Simulation summary

When Fe4N (roaldite, γ', Pm-3m) is measured, the density is 7.21 g/cm³. When Fe4N (γ', Pm-3m) is measured, a = 3.801 Å (N-rich limit of homogeneity range). Calculations on Fe4N [Pm-3m] (no spin) with PBEsol yield an a-axis length of 3.627 Å, a crystallographic density Dx of 8.261 g/cm^3 and a ⟨dNN⟩ of 1.964 Å. With rVV10, we obtain for MoSTe [P3m1] (+1% biaxial strain in the (0001) plane) an a-axis length of 3.435 Å, a lattice parameter c of 26.50 Å, a crystallographic density Dx of 6.270 g/cm^3, a ⟨dNN⟩ of 2.590 Å, a minimum first-shell distance around Mo of 2.466 Å and a maximum distance from Mo to its first-shell neighbors of 2.758 Å. Calculations on ordered Sn₀.₅Ge₀.₅Sb₂Te₄ [C2/m] with rev-vdW-DF2 yield an a-axis length of 27.52 Å, a cell length b of 4.329 Å, a lattice parameter c of 7.518 Å, a crystallographic density Dx of 6.327 g/cm^3, a ⟨dNN⟩ of 3.031 Å and a β (conventional cell) of 95.38 degrees. In the lab, InP (P63mc) shows a = 4.142, c = 6.801 Å (nanostructure, X-ray diffraction). In the lab, unstrained InP (F-43m) shows a density of 4.787 g/cm³ (300 K). With PBEsol, we obtain for WZ indium monophosphide (+1.6% uniaxial strain along [1-100]) an a-axis length of 4.194 Å, a lattice parameter c of 6.789 Å, a crystallographic density Dx of 4.734 g/cm^3, a ⟨dNN⟩ of 2.548 Å, a minimum first-shell distance around P of 2.548 Å and a maximum distance from P to its first-shell neighbors of 2.558 Å. When HfNBr (Pmmn) is measured, a = 3.561, b = 4.117, c = 8.644 Å (diffraction, on the paper's own axes). With PBE+D3(BJ), we obtain for alpha-hafnium nitride bromide (at 6 GPa) an a-axis length of 3.501 Å, a cell length b of 4.067 Å, a lattice parameter c of 7.867 Å, a crystallographic density Dx of 8.077 g/cm^3, a ⟨dNN⟩ of 2.292 Å and a minimum first-shell distance around Hf of 2.099 Å. In the lab, unstrained TaS2 (hexagonal, P63/mmc) shows a density of 6.86 g/cm³. In the lab, unstrained TaS2 (γ, C19 type, R-3m) shows a = 3.32 Å (X-ray diffraction). With PBE+D3(BJ), we obtain for tantalum disulphide (TaS₂) [R-3m] (-1% biaxial strain in the (0001) plane) an a-axis length of 3.295 Å, a lattice parameter c of 35.34 Å, a crystallographic density Dx of 7.351 g/cm^3, a ⟨dNN⟩ of 2.460 Å, a minimum first-shell distance around Ta of 2.459 Å and a maximum distance from Ta to its first-shell neighbors of 2.461 Å. With r2SCAN, we obtain for Si2GeO6 [C222] an a-axis length of 5.119 Å, a cell length b of 9.025 Å, a lattice parameter c of 5.658 Å, a crystallographic density Dx of 2.856 g/cm^3, a ⟨dNN⟩ of 1.623 Å and a minimum first-shell distance around Ge of 1.727 Å. Calculations on ordered LiGaSe₀.₅Te₁.₅ [Fmm2] (at 4.5 GPa) with PBE yield an a-axis length of 6.470 Å, a cell length b of 10.81 Å, a lattice parameter c of 10.40 Å, a crystallographic density Dx of 5.616 g/cm^3, a ⟨dNN⟩ of 2.685 Å and an average distance from the Li site to its 10 nearest neighbors of 3.183 Å. Calculations on PbSn4SeTe4 [I4/mmm] (+2% biaxial strain in the (001) plane) with PBEsol yield an a-axis length of 4.507 Å, a lattice parameter c of 31.22 Å, a crystallographic density Dx of 6.657 g/cm^3, a ⟨dNN⟩ of 3.091 Å, a minimum first-shell distance around Se of 2.993 Å and a maximum distance from Se to its first-shell neighbors of 3.187 Å. Calculations on TiSnS₂Se₂ [Cm] (-2.4% uniaxial strain along [100]) with PBE yield an a-axis length of 12.41 Å, a cell length b of 7.727 Å, a lattice parameter c of 7.129 Å, a crystallographic density Dx of 4.481 g/cm^3, a ⟨dNN⟩ of 2.486 Å and a minimum first-shell distance around S of 2.325 Å. With PBEsol, we obtain for ordered Mg₀.₂₅Zn₀.₇₅S₀.₅Se₀.₅ [P3m1] an a-axis length of 3.924 Å, a lattice parameter c of 12.97 Å, a crystallographic density Dx of 4.249 g/cm^3, a ⟨dNN⟩ of 2.391 Å, a minimum first-shell distance around S of 2.328 Å and a maximum distance from S to its first-shell neighbors of 2.451 Å. With r2SCAN, we obtain for ScGaGeSiO7 [P1] (-3% biaxial strain in the (001) plane) an a-axis length of 4.662 Å, a cell length b of 5.025 Å, a lattice parameter c of 5.389 Å, a crystallographic density Dx of 4.543 g/cm^3, a ⟨dNN⟩ of 1.723 Å and a minimum first-shell distance around Ga of 1.872 Å. With PBEsol, we obtain for Co₅Pd₃ [Pm] (-0.5% biaxial strain in the (100) plane) an a-axis length of 4.522 Å, a cell length b of 2.588 Å, a lattice parameter c of 8.259 Å, a crystallographic density Dx of 10.55 g/cm^3, a ⟨dNN⟩ of 2.458 Å and a minimum first-shell distance around Pd of 2.516 Å. Calculations on PdNiGe₂ [Pmn2₁] with PBE yield an a-axis length of 3.516 Å, a cell length b of 5.679 Å, a lattice parameter c of 6.109 Å, a crystallographic density Dx of 8.450 g/cm^3, a ⟨dNN⟩ of 2.440 Å and a minimum first-shell distance around Ni of 2.446 Å. With PBE, we obtain for ordered AlP₀.₅As₀.₅ [R3m] (-2.4% biaxial strain in the (0001) plane) an a-axis length of 3.876 Å, a lattice parameter c of 19.71 Å, a crystallographic density Dx of 3.106 g/cm^3, a ⟨dNN⟩ of 2.388 Å, a minimum first-shell distance around As of 2.419 Å and a maximum distance from As to its first-shell neighbors of 2.471 Å. Calculations on CaZnFe₄O₈ [R3m] (-3% uniaxial strain along [1-100]) with PBE yield an a-axis length of 5.838 Å, a lattice parameter c of 15.57 Å and a crystallographic density Dx of 4.841 g/cm^3. When SiO2 (C2221) is measured, a = 5.034, b = 8.755, c = 8.212 Å (diffraction, on the paper's own axes). When unstrained SiO2 (α-tridymite, C2221) is measured, the density is 2.26 g/cm³. With PBE, we obtain for orthorhombic tridymite (silicon(IV) oxide) [C222₁] (-0.75% uniaxial strain along [100]) an a-axis length of 4.996 Å, a cell length b of 8.900 Å, a lattice parameter c of 8.368 Å, a crystallographic density Dx of 2.145 g/cm^3, a ⟨dNN⟩ of 1.621 Å and a minimum first-shell distance around Si of 1.616 Å. In experiments on MnCl2 (R-3m), the density is 2.98 g/cm³ (given as specific gravity). Calculations on manganous chloride (MnCl₂) [C2/m] with rev-vdW-DF2 yield an a-axis length of 6.306 Å, a cell length b of 3.649 Å, a lattice parameter c of 6.172 Å, a crystallographic density Dx of 3.131 g/cm^3, a ⟨dNN⟩ of 2.522 Å and a β (conventional cell) of 110.0 degrees. In the lab, SrRuO3 (orthorhombic, Pnma) shows a density of 6.484 g/cm³. With PBEsol, we obtain for monostrontium ruthenate (SrRuO₃) [I4/mcm] an a-axis length of 5.489 Å, a lattice parameter c of 7.911 Å, a crystallographic density Dx of 6.597 g/cm^3, a ⟨dNN⟩ of 2.086 Å, a minimum first-shell distance around Ru of 1.973 Å and a maximum distance from Ru to its first-shell neighbors of 1.978 Å. Calculations on CaSrO4 [I422] (-1.5% uniaxial strain along [001]) with PBEsol yield an a-axis length of 4.862 Å, a lattice parameter c of 6.212 Å, a crystallographic density Dx of 4.336 g/cm^3, a ⟨dNN⟩ of 1.827 Å, a minimum first-shell distance around O of 1.484 Å and a maximum distance from O to its first-shell neighbors of 1.484 Å. With PBE+D3(BJ), we obtain for Mo2SSe3 [P-6m2] (-1% biaxial strain in the (0001) plane) an a-axis length of 3.212 Å, a lattice parameter c of 25.23 Å, a crystallographic density Dx of 6.790 g/cm^3, a ⟨dNN⟩ of 2.480 Å, a minimum first-shell distance around Mo of 2.405 Å and a maximum distance from Mo to its first-shell neighbors of 2.523 Å. As measured, PbS (Fm-3m) has a = 5.9 Å (FCC) and a density of 7.5 g/cm³ (300 K). With PBEsol, we obtain for galena (lead monosulfide) an a-axis length of 5.903 Å, a crystallographic density Dx of 7.727 g/cm^3 and a ⟨dNN⟩ of 2.951 Å. Calculations on SnGeSiN4 [Pm] (-0.5% biaxial strain in the (100) plane) with PBE yield an a-axis length of 8.067 Å, a cell length b of 3.136 Å, a lattice parameter c of 8.122 Å, a crystallographic density Dx of 5.013 g/cm^3, a ⟨dNN⟩ of 1.839 Å and a minimum first-shell distance around Si of 1.718 Å. In experiments on unstrained AgCrS2 (trigonal layered R3m), a = 3.499, c = 20.549 Å (ceramic, 300 K, powder XRD). With r2SCAN, we obtain for silver chromium disulfide (AgCrS₂) [R3m] (-2% uniaxial strain along [0001]) an a-axis length of 3.553 Å, a lattice parameter c of 19.95 Å, a crystallographic density Dx of 5.115 g/cm^3, a ⟨dNN⟩ of 2.400 Å, a minimum first-shell distance around Cr of 2.387 Å and a maximum distance from Cr to its first-shell neighbors of 2.446 Å.